Computed values

formula  symmetry  case  theory  result  measured
Ti2Hf3Nb2C7  Imm2  at 10 GPa  PBE  theoretical band gap 0.00 eV  -
H2CdO2  P-3m1  -1.5% uniaxial strain along [0001]  PBE+D3(BJ)  energy relative to the unstrained cell 0.527 meV/atom; uniaxial stress, positive in tension -0.758 GPa  -
cubic perovskite SrSnO₃  -  -  GW (G0W0@LDA)  theoretical band gap 2.62 eV  SrSnO3 (Pnma): band gap = 3.9 eV (powder, 295 K, UV-Vis-NIR reflectance)
ordered Ge₀.₅Si₀.₅O₂  Cmmm, no. 65  under an applied pressure of 6 GPa  PBE  theoretical smallest direct gap 2.894 eV  -